With PET-OMAD-S (machine-learned potential), we obtain for TiSb (P63/mmc) (started as wurtzite) a ΔH_f of -0.1 eV/atom. In experiments on it, the formation enthalpy is -140.6 kJ/mol (combustion calorimetry).
Calculations on Mo₂NbS₃Se₃ (P3m1) ((0001) in-plane biaxial strain of +2.25%, no out-of-plane cell relaxation) with r²SCAN+D3(BJ) yield a mean NN distance of 2.486 Å, a smallest first-neighbour distance of niobium of 2.463 Å and a longest Nb–X distance (X = first-shell neighbor) of 2.592 Å.
Calculations on rock-salt ScS (Fm-3m) (+2% biaxial strain in the (001) plane) with LDA yield an atomic volume of 17 Å3/atom. When unstrained ScS (Fm-3m) is measured, the volume is 17.23 Å³/atom (diffraction).
Calculations on In3GaN4 (P63mc) with PET-OMAD-S (machine-learned potential) yield a ΔH_f of -0.1 eV/atom.
With PBE, we obtain for WHfN₂ (P6̄m2) a density of electronic states g(E) within roughly 0.2 eV on either side of the Fermi level of 0.168 states/eV per atom and an average Fermi velocity of 2.630 10⁵ m/s.
Calculations on Zn3Bi2 (Pn-3m) (at 3 GPa) with PBEsol yield an atomic volume of 25 Å3/atom.
Calculations on Li6Mg5Al (P3m1) with PET-MAD-S 1.6 (machine-learned potential) yield an elastic modulus C44 of 13.00 GPa, a Poisson's ratio (Hill) of 0.293, a v_L (polycrystal) of 6.088 km/s, a shear sound speed (polycrystalline) of 3.296 km/s and a Debye temperature Θ_D from the average sound velocity of 402.5 K.
With SevenNet-l3i5+D3(BJ) (machine-learned potential), we obtain for GaBiO4 (P3121) an atomic volume of 15 Å3/atom.
With PBE, we obtain for TaNbP2 (Cm) a crystallographic density D_x of 8.714 g/cc, a mean NN distance of 2.498 Å, a lattice parameter along the a axis of 17.59 Å, a lattice constant b of 3.430 Å, a c-axis length of 6.561 Å and an angle β between the conventional lattice vectors a and c of 104.1 degrees.
Calculations on an isolated sheet of MnBr₂ with PBE yield a maximum spin magnetic moment on a single atom of 4.435 Bohr magnetons.
Calculations on Sc₂AlLaO₆ (P3̄m1) with MACE-MPA-0 (machine-learned potential) yield an atomic volume of 13 Å3/atom.
With PBE, we obtain for ZnPbPSb (I212121) a ΔH_f of 0.0 eV/atom.
With PBEsol, we obtain for HfNF (F4̄3m) an atomic volume of 11 Å3/atom.
Calculations on an isolated sheet of SnSe₂ with PET-OMAD-S (machine-learned potential) yield an average in-plane Young's modulus of the sheet of 52.67 N/m.
Calculations on PtNa₂H₄ (I4/mmm) (-1.5% biaxial strain parallel to (100)) with PBEsol (remark: doubtful) yield a harmonic average of the effective mass of holes over crystal directions of 1.951 m₀.
Calculations on Co₂LaCeSi₂ (P4mm) ((001) in-plane biaxial strain of +1%, no out-of-plane cell relaxation) with PBEsol (remark: doubtful) yield a density of electronic states g(E) within roughly 0.2 eV on either side of the Fermi level of 1.281 states/eV per atom and a spin polarization near the Fermi level of 72.17 %.
Calculations on GaIn₂BiS₆ (R3) with SevenNet-0 (machine-learned potential) yield an atomic volume of 23 Å3/atom.
Calculations on InP (R3̄m) with rVV10 yield an atomic volume of 27 Å3/atom. Experiment gives InP (F-43m) a volume of 25.27 Å³/atom (diffraction).
Calculations on BiLi₂SbO₆ (R3) with PBEsol yield an atomic volume of 12 Å3/atom.
With mBJ, we obtain for ordered K₀.₅Na₀.₅H₂N (Pm) a theoretical E_g of 4.8 eV.
With r2SCAN, we obtain for ZnSnSi₂O₆ (C2/c) (+2.25% biaxial strain parallel to (100)) an average electron effective mass of 1.11 m₀.
With r2SCAN, we obtain for SiGe (P-6m2) (on the lattice of SiSn) a theoretical E_g of 0.0 eV. As measured, Si0.5Ge0.5 (alloy, amorphous) has an optical gap of 1.43 eV (film, hydrogenated a-Si,Ge:H, about 50 at.% Ge, magnetron sputtered, Tauc plot).
Calculations on SnIn₅ (R32) (-2% biaxial strain parallel to (0001)) with PBEsol yield a perpendicular strain ε_⊥ along the (0001) normal of 4.470 %.
With PBEsol, we obtain for Re₂AuNaO₈ (I4̄) (at a pressure of 6 GPa) an atomic volume of 12 Å3/atom.